Simulation summary

## Hf1 Ru1 Sc1 (Pmma), superlattice period 2 + 2
PBEsol results
computed energy band gap: 0.00 eV

## Al2Ga2N2PAs (Amm2), 1 + 1 superlattice
PBEsol results
computed energy band gap: 0.00 eV

## Cd1 Cs1 La1 S3 (Cmcm)
r²SCAN results
computed energy band gap: 3.08 eV

## CaZnBiH (P3m1)
r²SCANh results
computed energy band gap: 1.42 eV

## Nb1 S2 Se2 Ta1 (Pm), superlattice period 2 + 2
r²SCAN+D3(BJ) results
computed energy band gap: 0.00 eV

## cubic strontium fluoride
HSE06 results
computed energy band gap: 8.96 eV

## CeSnO4 (P4/nmm), 2 + 2 superlattice
HSE06 results
computed energy band gap: 2.28 eV

## Ba1 Ni2 S6 Sr1 (P-6m2), superlattice period 1 + 1
HSE06 results
remark: doubtful
computed energy band gap: 0.53 eV

## B1 Pd1 Pt1 (Pmn2_1), superlattice period 1 + 1
HSE06 results
computed energy band gap: 0.00 eV

## Ni2AsSe2, sheet
LDA results
computed energy band gap: 0.00 eV

## Rb6TeSe5 (P31m)
N12-SX results
computed energy band gap: 1.77 eV

## OsN2 (Pnnm)
HSEsol results
computed energy band gap: 0.00 eV

## As1 P1 Sb1 Y3 (P4/mmm), superlattice period 1 + 1
MS1 results
computed energy band gap: 0.00 eV

## Ga2 Se2 Te1 (I4_1md)
HSE06 results
computed energy band gap: 2.66 eV

## Zn2SSe (I-42d)
revM06 results
computed energy band gap: 4.26 eV

## ZrGeO4 (I41/a)
PBEsol results
computed energy band gap: 3.91 eV

## VPdIr4 (C2/m)
HSE06 results
computed energy band gap: 0.00 eV

## rock-salt SnSe (Fm-3m)
r²SCAN results
computed energy band gap: 0.00 eV
expt.: SnSe (orthorhombic Pnma layered): band gap = 0.94 eV (powder, 300 K, diffuse reflectance)

## NaCl-type mercury telluride
PBEsol+SOC results
computed energy band gap: 0.00 eV
expt.: HgTe (zincblende, F-43m): band gap = 0.0 eV (298 K, zero-gap, direct)

## VIr2 (C2/m)
HSE06 results
computed energy band gap: 0.00 eV

## AgPtCu2 (P2/m), 3 + 3 superlattice
PBEsol results
computed energy band gap: 0.00 eV

## Ta5VPdAu (Pm), 2 + 2 superlattice
PBEsol results
computed energy band gap: 0.00 eV

## C2 Cr1 V4 Zr1 (Amm2), superlattice period 1 + 1
WC results
computed energy band gap: 0.00 eV

## Nb1 Tl1 Zn2 (P4/mmm)
HSE06 results
computed energy band gap: 0.00 eV